Ba2O6TiZr [Fm-3m, #225], +1.5% biaxial strain in the (001) plane / DFT-PBEsol (remark: without LO-TO splitting) / highest optical phonon frequency at Γ: 760 cm^-1
cubic perovskite AlLaO3, -1.5% uniaxial strain along [110] / MACE-MPA-0 (machine-learned potential) / average volume per atom: 11 Å3/atom; vs experimental value: unstrained AlLaO3 (Pm-3m): volume 11.08 Å³/atom (diffraction)
Hg5S4Te [I-4m2] / DFT-PBEsol / E_form: -0.2 eV/atom
Pd5Zn5Zr2 [Cm, #8] / DFT-PBE / cell parameter a: 9.106 Å / b: 5.223 Å / cell length c: 8.716 Å / theoretical density: 8.749 g cm⁻³ / mean nearest-neighbour distance: 2.624 Å / angle β between the conventional lattice vectors a and c: 107.5 °
Ba3SrO4 [Pm-3m] / PET-OMat-S (machine-learned potential) / isotropic shear modulus μ (Hill approximation): 38.16 GPa / VRH Young's modulus: 96.76 GPa / elastic modulus C11: 124.3 GPa / elastic modulus C12: 42.05 GPa / elastic modulus C44: 36.32 GPa / Poisson's ratio νH in the Hill approximation: 0.268
Ge2Si2TaTi [F222, #22] / DFT-PBE (remark: doubtful: it includes the strain energy of another functional's geometry) / E_form: -0.4 eV/atom
vacancy-ordered double perovskite Cs2SnCl6 [Fm-3m] / PW91 / average volume per atom: 34 Å3/atom; vs experimental value: volume 30.78 Å³/atom (diffraction)
Nb2MoReSeS7, sheet / DFT-r2SCAN / near-Fermi-level density of states (DOS, window half-width ≈ 0.2 eV): 0.266 states/eV per atom